At the r2SCAN, from the Fermi surface level, CdAu5Si (Cm, no. 8) shows an average Drude plasma frequency of 5.73 eV.

At the r2SCAN+rVV10 level, indium monosulfide (Pnma, no. 62) shows a total magnetic moment per atom of 0.00 Bohr magnetons per atom.

According to r2SCAN, Bi6CeO12 (P1, no. 1) (temperature: 300) has a lattice contribution to the c-axis thermal conductivity at room temperature from Boltzmann transport theory at the r2SCAN level of 1.68 W/mK.

At the TASK level, ordered Hf0.5Ti1.5Sn3O10 (Cmmm, no. 65) shows a computed smallest vertical gap minus fundamental gap at the TASK level of 0.00 eV.

According to r2SCAN, samarium mononitride (P63mc, no. 186) (remark: without LO-TO splitting) has a highest phonon wavenumber at q = 0 (without LO–TO splitting) of 416 1/cm. When SmN (rock salt, Fm-3m) is measured, the highest zone-centre phonon is 242 cm⁻¹ (film, 300 K, infrared reflection and transmission).

According to strained cells' stresses (r2SCAN), Pb3Ba2O8 (C2/m, no. 12) (temperature: 900, bands: hse06, carriers: electrons, doping: 19) has a longitudinal elastic stiffness given to AMSET of 124 GPa.

According to r2SCAN, a (0001)-oriented surface of Ga4Mn12Ba4K3As16 (P-3m1, no. 164) has a work function Φ of 1.35 eV.

At the r2SCAN+rVV10 level, a (10-11)-oriented surface of Zr3ScTe4 (P-3m1, no. 164) shows an E_surf of 0.98 J/m2.

According to r2SCAN+U, WIr2O6 (P42/mnm, no. 136) has a bulk modulus B_0 of 280 GPa.

According to r2SCAN+U, Ni3Mg2O8 (P63mc, no. 186) has a formation enthalpy of -1.42 eV/atom.

According to r2SCAN, a (021)-oriented surface of Al2PtRu (P21, no. 4) has an E_surf of 2.06 J/m2.

At the rev-vdW-DF2 level, Sb2PTeI (R3m) shows an atomic volume of 30.1 A^3/atom.